First-principles data

crystal & space group & system & method & computed energy band gap [eV] & observed \\
\hline
SrCaF$_{4}$ & Cmc2$_{1}$ & - & hybrid DFT (HSE06) & 8.25 & - \\
Ba$_{4}$Ti$_{3}$O$_{10}$ & I4/mmm & - & G0W0 with spin-orbit coupling & 3.42 & - \\
Ba2Ti3O8 & P4bm & - & DFT (r2SCAN) & 4.22 & - \\
Cd2SnSiP4 & I-4 & - & hybrid DFT (HSE06) & 1.98 & - \\
Nb$_{2}$SbO$_{6}$F & Imma & - & DFT (r2SCAN) & 2.35 & - \\
Cs2BiHgI6 & P21/c & - & r²SCAN+rVV10 & 0.00 & - \\
ZnBe$_{2}$Te$_{3}$ & Cc & start: r²SCAN & GW (G₀W₀@r²SCAN) & 3.12 & - \\
Ca$_{3}$Al$_{2}$O$_{6}$ & I4/mmm & - & DD-RSH-CAM & 5.89 & - \\
BeAs$_{2}$ & I4$_{1}$22 & - & hybrid DFT (HSE06) & 1.61 & - \\
TiSn$_{4}$O$_{10}$ & P4$_{2}$/mnm & - & hybrid DFT (HSE06) & 3.73 & - \\
InAsTe3 & P21/c & - & DFT (r2SCAN) & 0.76 & - \\
RbMoSbO$_{6}$ & Ima2 & - & an optimally tuned hybrid with spin-orbit coupling & 4.68 & - \\
CaPbTeO$_{6}$ & P312 & - & DFT (r2SCAN) & 2.31 & - \\
BaSrZnWO$_{6}$ & F$\bar{4}$3m & - & hybrid DFT (HSE06) & 4.52 & BaSrZnWO6 (Fm-3m): band gap = 3.5 eV (powder, 295 K, diffuse reflectance) \\
CdCN2 & R-3m & - & an optimally tuned hybrid with spin-orbit coupling & 4.42 & - \\
InSnBi & Pnma & - & r²SCAN+rVV10 & 0.00 & - \\
Ti$_{2}$Cu & I4/mmm & - & DFT (r2SCAN) & 0.00 & - \\
CdZn$_{3}$Se$_{4}$ & P$\bar{4}$3m & - & DD-RSH-CAM with spin-orbit coupling & 2.61 & CdZn3Se4 (alloy, F-43m): band gap = 2.46 eV (film, 15 K, photoluminescence) \\
Ag$_{2}$HgGeS$_{4}$ & Pc & - & DD-r²SCANH with spin-orbit coupling & 1.70 & - \\
rock-salt PbTe & - & - & hybrid DFT (HSE06) & 1.15 & band gap = 0.31 eV (direct) \\
tavorite LiMn(PO$_{4}$)(OH) & - & - & hybrid DFT (HSE06) & 2.67 & - \\
MgHg$_{2}$ZnS$_{4}$ & I$\bar{4}$ & - & hybrid DFT (HSE06) & 1.98 & - \\
Hf$_{3}$Zr$_{5}$N$_{8}$ & P$\bar{3}$m1 & - & DFT (r2SCAN) & 0.00 & - \\
Cu$_{2}$HgSiTe$_{2}$Se$_{2}$ & Fmm2 & - & hybrid DFT (HSE06) & 0.73 & - \\
PbSe & Cmcm & - & hybrid DFT (HSE06) & 1.23 & PbSe (cubic, Fm-3m): band gap = 0.28 eV \\
AcGaO$_{3}$ & Pm$\bar{3}$m & - & DD-r²SCANH with spin-orbit coupling & 5.91 & - \\
Ca$_{2}$PdH$_{4}$ & I4/mmm & - & HSEsol & 0.61 & - \\
GaGeO$_{3}$ & P$\bar{3}$1m & - & hybrid DFT (HSE06) & 3.86 & - \\
minrecordite CaZn(CO$_{3}$)$_{2}$ & - & - & hybrid DFT (HSE06) & 6.12 & - \\
SrCaSn & Pnma & - & hybrid DFT (HSE06) & 0.64 & - \\
MgCd$_{2}$S$_{3}$ & Cmc2$_{1}$ & - & DD-r²SCANH with spin-orbit coupling & 3.64 & - \\
PbZrO$_{4}$ & P2$_{1}$ & - & DFT (r2SCAN) & 1.84 & - \\